First-principles data

PBE run on tetragonal ScHfN₂ in P4/mmm finished: DOS within ~0.4 eV of E_F = 0.210 states/eV per atom, frequency of the highest optical mode at Γ in the computed cell = 496.0 cm^-1, excess enthalpy over a mechanical mixture of Fm3̄m HfN and Fm3̄m ScN = -85.05 meV/atom
PBE run on In3GaTe4 in I422 finished: frequency of the highest optical mode at Γ in the computed cell = 178.1 cm^-1
PET-OMat-S (machine-learned potential) run on hexagonal SiSn in P6̄m2 finished: volume per atom = 27.9 A^3/atom
PBEsol run on (001)-oriented θ-aluminum oxide surface in C2/m, 5.5 Å thin film finished: ionization energy = 6.62 eV
PBE run on monoclinic Sn₃GeO₈ in C2/m, neutral germanium on the tin site (site 1 of 2), 36-atom supercell, elemental reference states (remark: doubtful) finished: formation enthalpy = 0.20 eV
LDA run on beta-Ga2O3 in C2/m, (100) surface, 11.9 Å film finished: CBM depth below vacuum = 5.09 eV; vs experiment: electron affinity = 4 eV (single crystal, (100) face, photoemission spectroscopy)
MACE-MPA-0 (machine-learned potential) run on orthorhombic WNbGe₂Si₂ in Amm2 (remark: without LO-TO splitting) finished: highest Γ-point phonon frequency = 330 cm^-1
PBE run on monoclinic scandium aluminate in C2/m finished: volume per atom = 11.5 A^3/atom; vs experiment: ScAlO3 (Pnma): volume = 9.30 Å³/atom (293 K, diffraction)
PBE+D3 run on Bi4Sb4S6Te5Se in Pm finished: E_f = -0.22 eV per atom
PBEsol run on o-hafnia in Pca2₁ finished: E_f = -3.55 eV per atom; vs experiment: HfO2 (phase not stated): formation enthalpy = -271 kcal/mol (298 K)
LDA run on monoclinic MoWTe₄ in Cm, atomically thin sheet, 2-layer (remark: doubtful) finished: ionization energy = 4.97 eV
LDA run on (100)-oriented tetragonal MnCaSi surface in P4/nmm, 7.9 Å thin film finished: net magnetic moment μ = 0.73 μ_B/atom
RPBE run on monoclinic Ga₃In₂As₄Sb in Cm (remark: doubtful: it includes the strain energy of another functional's geometry) finished: E_f = -0.22 eV per atom
PBE+D3(BJ) run on rhombohedral zirconium monochloride in R3̄m, atomically thin sheet, 2-layer finished: mean distance to the closest neighbouring atom = 2.628 Å, thickness between the outermost atoms = 14.74 Å, average interlayer spacing = 8.873 Å
LDA run on cubic Ni₁₆Mn₆Ge₇ in Fm3̄m, lead substituting for germanium (site 1 of 2), 1 in every 7 substituted finished: DOS within ~0.4 eV of E_F = 0.693 states/eV per atom, total magnetization of the cell = 23.26 Bohr magnetons, maximum local spin moment = 3.512 Bohr magnetons
rev-vdW-DF2 run on tetragonal Si₂WGeO₈ in I4̄2m (remark: doubtful) finished: hole effective mass (harmonic mean over directions) = 0.670 m_0
PBE+D3(BJ) run on monoclinic Bi₅SbSeTe₈ in Cm, atomically thin sheet, number of layers: 1 finished: CBM depth below vacuum = 4.40 eV
LDA run on (0001)-oriented hexagonal sodium phosphide surface, 17.5 Å thin film finished: CBM depth below vacuum = 1.83 eV
PBEsol run on (010)-oriented orthorhombic SnGeSi₄ surface in Imm2, slab thickness 8.0 Å, H-passivated finished: excess energy per unit surface area vs. the bulk and free H₂ molecules = 0.221 J/m2
LDA run on 2H-CuGaO2 in P63/mmc, (10-10) surface, 5.1 Å film finished: mean distance to the closest neighbouring atom = 1.831 Å, separation of the film's two opposite outermost atomic planes = 4.162 Å, minimum distance between any two atoms = 1.807 Å
WC run on (112̄0)-oriented rhombohedral AuCoMg₄Li₂ surface in R3̄m, 9.0 Å thin film finished: DOS within ~0.2 eV of E_F = 0.576 states/eV per atom
PBEsol run on monoclinic PbSnSi₄C₅Ge in Cm finished: DOS within ~0.4 eV of E_F = 0.077 states/eV per atom, excess enthalpy over a mechanical mixture of Cm Sn₂Si₄C₅Ge and Cm Pb₂Si₄C₅Ge = 5.155 meV/atom
PBE run on B2 RuAl in Pm-3m finished: DOS within ~0.4 eV of E_F = 0.734 states/eV per atom
PBEsol run on (112̄0)-oriented NiAs-type chromium monotelluride surface, 4.0 Å thin film finished: mean distance to the closest neighbouring atom = 2.665 Å, separation of the film's two opposite outermost atomic planes = 2.719 Å, minimum distance between any two atoms = 2.665 Å
HSE06 run on monoclinic V₄LiNa₃O₁₂ in C2 finished: calculated bandgap = 4.70 eV
HSE06@PBE run on (100)-oriented orthorhombic AlGa₂SbAs₂ surface in Imm2, 8.3 Å thin film finished: calculated minimum direct band gap = 1.382 eV
PET-OMat-S (machine-learned potential) run on trigonal CuAl₂ in P3̄m1 finished: volume per atom = 14.7 A^3/atom; vs experiment: CuAl2 (I4/mcm): volume = 14.96 Å³/atom (diffraction)
PBEsol run on Sn2F3I in Cmcm, (110) surface, 12.2 Å film finished: mean distance to the closest neighbouring atom = 2.348 Å, separation of the film's two opposite outermost atomic planes = 11.19 Å, minimum distance between any two atoms = 2.131 Å
HSE06@PBE run on (110)-oriented orthorhombic SnSeS surface in Imma, 10.8 Å thin film finished: calculated minimum direct band gap = 1.290 eV
PW91 run on (110)-oriented zinc-blende cuprous bromide surface, 3.9 Å thin film finished: ionization energy = 4.92 eV
WC run on HfTiGe2Si2 in C2 finished: DOS within ~0.4 eV of E_F = 0.348 states/eV per atom
HSE06@PBE run on NbOI2 in C2, sheet, 1 layer finished: calculated minimum direct band gap = 1.837 eV